TaNbMoSi6 (P2221) (P2221 order with 0% unlike pairs) was studied in PET-OMat-S (machine-learned potential), where its relative energy vs. P2 ordering equals -0.014 meV atom⁻¹.

B5P3As2 (R3m) (+3% biaxial strain in the (0001) plane, other dimensions held) was studied in r²SCAN, where its mean NN distance equals 2.006 Å, its minimum distance from P to its nearest neighbors equals 1.958 Å and its longest P–X distance (X = first-shell neighbor) equals 2.050 Å.

Experiment gives YCd (Pm-3m) a = 3.719 Å (diffraction). YCd (Pm-3m) was studied in LDA, where its theoretical density equals 6.898 g/cm^3, its mean NN distance equals 3.157 Å, its a-axis lattice constant equals 3.646 Å and its average Y-site bond length (8 nearest neighbors) equals 3.157 Å.

Ba2FeNbO6 (I4/mmm) was studied in WC, where its total magnetic moment per atom equals 0.49 μB per atom.

AgAuO (Cmme) (+2.4% uniaxial strain along [100]) was studied in PBEsol, where its computed band gap equals 0.43 eV.

Within PBE, an atomically thin sheet of Mo3S4Se2 (remark: doubtful) is found to have an electron affinity of 3.88 eV.

Within LDA, Na2SnSe3 (P-1) (remark: doubtful) is found to have a hole conductivity effective mass (directional harmonic mean) of 2.281 mₑ.

VNbO4 (Cmmm) (+1% biaxial strain in the (001) plane, other dimensions held) was studied in PBEsol, where its computed band gap equals 0.00 eV.

Within EAM (force field), TaW4Ti3 (Cmmm) is found to have a lowest optical phonon frequency at Γ (imaginary shown as negative) of 26.40 cm-1.

GeSi5 (P3m1) was studied in PET-OMat-S (machine-learned potential) (remark: without LO-TO splitting), where its highest optical phonon frequency at Γ equals 493 cm-1.

In2Ga3AlSb6 (P3m1) was studied in PBE+D3(BJ) (remark: without LO-TO splitting), where its highest optical phonon frequency at Γ equals 322 cm-1.

Within PBEsol, YIn2N3 (Immm) is found to have a hole conductivity effective mass (directional harmonic mean) of 0.447 mₑ, a G_Hill of 96.10 GPa, a VRH Young's modulus of 243.0 GPa, a polycrystalline Poisson's ratio ν (Hill average) of 0.264 and an aggregate compressional wave velocity VP of 6.290 km s⁻¹.

PdN6H12O4 (C2/m) was studied in r²SCAN+rVV10, where its a-axis lattice constant equals 10.31 Å, its theoretical density equals 2.253 g/cm^3, its mean NN distance equals 1.119 Å and its ∠(a, c) of the conventional cell equals 113.1 deg.

In the lab, HfO2 (phase not stated) shows an electronic permittivity of 4 (refractive index squared) and a refractive index of 1.95 (infrared). rutile HfO2 (P4_2/mnm) was studied in LDA, where its lowest optical phonon frequency at Γ (imaginary shown as negative) equals 97.70 cm-1, its one-third of the trace of the high-frequency dielectric tensor equals 4.757, its n∞ (orientational average) equals 2.181 and its optical birefringence (extraordinary minus ordinary) equals 0.133.

SrBaRu2O6 (Fm-3m) was studied in AM05, where its density of states within about 0.2 eV of the Fermi energy equals 0.596 states/eV per atom and its spin polarization around the Fermi energy equals 14.39 %.

Within HSEsol, VSnPtSe6 (P3m1) is found to have a total magnetic moment per atom of 0.15 μB per atom.

Within PET-MAD-S 1.6 (machine-learned potential), FeNiB2 (Pmn2_1) (+6.75% shear strain between [001] and [010]) is found to have an E(ε) − E(0) of 12.43 meV atom⁻¹ and a shear component of the stress tensor of 7.808 GPa.

A sheet of HfPtS2Se2 (+1.6% biaxial strain in its plane) was studied in SevenNet-0 (machine-learned potential), where its E(ε) − E(0) equals 2.918 meV atom⁻¹ and its mean normal membrane stress (tension positive) equals 0.769 N/m.

Within r²SCAN, Hf2Zr2NbN5 (R3m) is found to have a volume per atom of 11.6 Å3/atom.

TiZr2NbSi8 (Pmm2) was studied in PBE, where its formation energy per atom equals -0.57 eV/atom.

In the lab, LaAlO3 (perovskite, R-3c) shows a band gap of 5.6 eV. LaAlO3 (P3m1) was studied in GW (G₀W₀@PBEsol), where its computed minimum direct band gap equals 4.118 eV.

Within r²SCAN, an atomically thin sheet of Sb2SeTe2 is found to have an electron affinity of 4.30 eV.

Within PET-OMat-S (machine-learned potential), GdGa (Cmcm) (+0.5% biaxial strain in the (001) plane) is found to have an E(ε) − E(0) of 0.371 meV atom⁻¹ and an avg. in-plane stress (+ = tension) of 0.484 GPa.

W2CSi (R-3m) (at 4.5 GPa) was studied in PBEsol, where its volume per atom equals 12.3 Å3/atom.